Compound & Symmetry & Case & Theory & Remark & Result & lab value \\
\hline
Rh2NiGa3 & P4/mmm & - & HSE12+SOC & - & D(E) averaged from about 0.2 eV below to about 0.2 eV above EF 0.322 states/eV per atom & - \\
tetragonal Pt4La4Sr (100) surface & #87 & thickness t = 9.5 Å & DFT (PBEsol) & - & surface energy 0.75 J m-2 & - \\
Ti4Nb3 & I4/mmm & - & r2SCAN+D3(BJ) & - & D(E) averaged from about 0.2 eV below to about 0.2 eV above EF 1.689 states/eV per atom & - \\
Sn2Ge2SSe7 & P1 & Al substituting for Ge (next to 6 Se), 1 in 4 & vdW-DF3-opt1 & doubtful: it includes the strain energy of another functional's geometry & substitutional energy -1.40 eV & - \\
rhombohedral BaSb2Al2O7 & #155 & Ga on the Al site (GaAl), 1/8 substitution & DFT (PBEsol) & - & substitutional energy 2.92 eV & - \\
tetragonal CoSc2Si2 (100) surface & #127 & thickness t = 12.2 Å & r2SCAN+rVV10 & - & D(E) averaged from about 0.2 eV below to about 0.2 eV above EF 0.666 states/eV per atom & - \\
wolframite-type NiMoO4 & P2/c & Ir substituting for Ni, 1 in 4 & hybrid DFT (HSE06) & not the ground state & calculated maximum bandgap in the neighbourhood of the Fermi energy 0.791 eV; calculated E_gap (HOMO-LUMO) 0.000 eV; net spin magnetisation per cell 5 μ_B; maximum local spin moment 1.722 μ_B & undoped NiMoO4 (P2/c): band gap = 1.7 eV (polycrystal, 295 K, optical reflectance edge) \\
rhombohedral In4Au3AgO8 & #166 & - & SevenNet-l3i5+D3(BJ) (machine-learned potential) & - & θD from elastic constants 256.8 K & - \\
triclinic Mg2SiGeO6 & #1 & neutral vacancy on the Mg sublattice (VMg) (6-fold site), 30-atom supercell, referenced to the pure elements & PET-OMat-S (machine-learned potential) & - & defect formation enthalpy ΔHf 5.40 eV & - \\
orthorhombic PdGeS3 & #36 & 2D sheet, 1 layer thick & r2SCAN+rVV10 & - & ionization energy 5.76 eV & - \\
monoclinic Bi2Ba5O2 (110) surface & #12 & thickness t = 10.3 Å & DFT (LDA) & doubtful: it includes the strain energy of another functional's geometry & surface energy 0.50 J m-2 & - \\
hexagonal NiHf6Se2 & #189 & - & DFT (r2SCAN) & - & lattice parameter a 7.369 angstrom; unit cell dimension c 3.574 angstrom; crystallographic density Dx 12.72 g/cc; average nearest-neighbour interatomic distance 2.711 angstrom; smallest interatomic separation 2.540 angstrom & - \\
tetragonal InAgMg2Se4 & #121 & Au on the Mg site (AuMg), 10% Au substitution & PBEsol+D3 & doubtful: the moment doesn't fit the electron count, so bands are partly filled on this k-mesh & net spin magnetisation per cell 0.892 μ_B; maximum local spin moment 0.185 μ_B & - \\
Hf3Se4Te2 & P3m1 & neutral Se vacancy (site 3 of 4), 36-atom cell & rVV10 & - & D(E) averaged from about 0.4 eV below to about 0.4 eV above EF 0.341 states/eV per atom & - \\
triclinic BiSb3Se4Te2 & #1 & P on the Sb site (PSb) (site 2 of 3), 1/9 substitution & r2SCAN+D3(BJ) & - & lattice parameter a 4.109 angstrom; cell parameter along the b axis 7.169 angstrom; unit cell dimension c 10.27 angstrom; average of the 3 shortest interatomic distances from the doping site 2.339 angstrom; volume change per atom -0.630 % & - \\
monoclinic CdMgSeTe & #9 & - & PET-MAD-S 1.6 (machine-learned potential) & - & cell volume per atom 30.8 Å^3/atom & - \\
cubic InCoIrHf (110) surface & #216 & thickness t = 4.5 Å & DFT (PBEsol) & - & work function 4.24 eV & - \\
alpha-Nb2C (010) surface & #62 & thickness t = 9.2 Å & DFT (r2SCAN) & - & surface energy 3.19 J m-2 & - \\
tetragonal InPd3Mg4 & #123 & Tl on the In site (TlIn), 25% Tl substitution & DFT (r2SCAN) & - & lattice parameter a 4.422 angstrom; unit cell dimension c 7.032 angstrom; average of the 12 shortest interatomic distances from the doping site 3.021 angstrom; volume change per atom 0.537 % & - \\
TlSe-type InGaSe2 & I4/mcm & (100) surface, 4.0 Å film & DFT (LDA) & - & surface energy 0.40 J m-2 & - \\
tetragonal Al5Ni3Pt2 (110) surface & #123 & thickness t = 6.3 Å & DFT (r2SCAN) & - & average nearest-neighbour interatomic distance 2.483 angstrom; geometric slab thickness excluding atomic radii 4.363 angstrom; smallest interatomic separation 2.384 angstrom & - \\
hexagonal Al5GaSrBa4 & #187 & neutral Al on the Ba site (AlBa) (14-fold site), 44-atom supercell, referenced to the pure elements & r2SCAN+SOC & doubtful: it includes the strain energy of another functional's geometry & defect formation enthalpy ΔHf 1.29 eV & - \\
rhombohedral La4N2O & #166 & - & vdW-DF3-opt2 & - & calculated bandgap 0.00 eV & - \\
monoclinic Tl2CaBr4 (100) surface & #12 & thickness t = 12.2 Å & r2SCAN+SOC & - & ionization energy 6.50 eV & - \\
U2PN2 & P-3m1 & (11-20) surface, 3.7 Å film & DFT (PBEsol) & - & average nearest-neighbour interatomic distance 2.216 angstrom; geometric slab thickness excluding atomic radii 1.916 angstrom; smallest interatomic separation 2.094 angstrom & - \\
Mo6CuPt & Pm-3 & - & GAM & - & vt (polycrystal) 3.235 km s⁻¹; θD from elastic constants 433.0 K & - \\
Fe4YGe2 & - & slab cut parallel to the (100) plane, ~7 Å thick & DFT (r2SCAN) & doubtful & work function 4.52 eV & - \\
monoclinic InMoO4 & #14 & - & DFT (LDA) & - & maximum local spin moment 0.320 μ_B & - \\
Cd3S2Te & Fdd2 & I substituting for S (site 3 of 3), 1 in 8 & DFT (LDA) & doubtful: it includes the strain energy of another functional's geometry & substitutional energy 1.03 eV & - \\
orthorhombic La2O3 & #62 & - & MN12-SX & - & calculated bandgap 3.79 eV & La2O3 (P-3m1): band gap = 5.9 eV \\
monoclinic VHfO4 (001) surface & #14 & thickness t = 9.7 Å & hybrid DFT (HSE06) & - & conduction band minimum below the vacuum level 4.61 eV & - \\
tetragonal Sn3PtBa & #107 & Ga on the Sn site (GaSn) (8-fold site), 1/15 substitution & optB88-vdW & - & D(E) averaged from about 0.4 eV below to about 0.4 eV above EF 0.361 states/eV per atom & - \\